Benchmark for Fe3S4 (Fd-3m)

Lattice constant a. Calculations give 9.478 Å with PBE. In the lab it is 9.876 Å, 9.88 Å (greigite, spinel type), 9.84 Å (spinel, electron diffraction) and 9.881 Å (greigite).

Net moment. Calculations give 0.278 μB/atom with PBE. Experiment gives 0.4843 μB (saturation moment per atom, powder, 10 K, magnetometry) and 0.534 μB/atom (at 5 K, from the saturation magnetisation, on a powder of microcrystals).

Volume. Calculations give 15.16 Å³/atom with PBE. Experiment gives 17.20 Å³/atom (diffraction).

Density. Calculations give 4.615 g/cm³ with PBE. Measurements give 4.049 g/cm³ (greigite), 4.079 g/cm³ (greigite, X-ray), 4.08 g/cm³ (greigite) and 4 g/cm³ (greigite).